Q: What does DFT-r2SCAN give for half-Heusler LuNiSb?
A: The average volume per atom is 20 Å³/atom.
As measured, LuNiSb (F-43m) has a volume of 20.04 Å³/atom (diffraction).

Task: estimate the PET-MAD-S 1.6 (machine-learned potential) result for ordered Sn0.125Ge0.125Si0.75 (Pm).
Answer: average volume per atom 22 Å³/atom

Task: estimate the SevenNet-0 (machine-learned potential) result for Ca2AgGa (Fm-3m).
Answer: average volume per atom 25 Å³/atom

Q: What does r2SCAN+D3(BJ) give for ordered W0.5Mo0.5S2 (P-6m2) ((0001)-plane biaxial strain: +4.5%)?
A: The average volume per atom is 19 Å³/atom.

Task: estimate the DFT-r2SCAN result for In3P2Sb (I-4m2) (at 1 GPa).
Answer: average volume per atom 28 Å³/atom

Task: estimate the DFT-HSE06 result for CuIn2SnBi (P3m1).
Answer: average volume per atom 26 Å³/atom

Task: estimate the DFT (LDA) result for ZnCdSn2P3Sb (P1).
Answer: average volume per atom 25 Å³/atom

Task: estimate the MS-PBEl result for YTlSnI6 (P312).
Answer: average volume per atom 49 Å³/atom

Task: estimate the MACE-MPA-0 (machine-learned potential) result for ordered Cd0.5Mg0.5O (P63/mmc).
Answer: average volume per atom 16 Å³/atom

Task: estimate the SCAN result for TaGaAl2 (I4/mmm).
Answer: average volume per atom 15 Å³/atom

Task: estimate the DFT-HSE06 result for ScRuCo2C (P4/mmm) ((001)-plane biaxial strain: +1%) (remark: doubtful).
Answer: average volume per atom 12 Å³/atom

Task: estimate the DFT (LDA) result for ZnGaPS (R3m).
Answer: average volume per atom 19 Å³/atom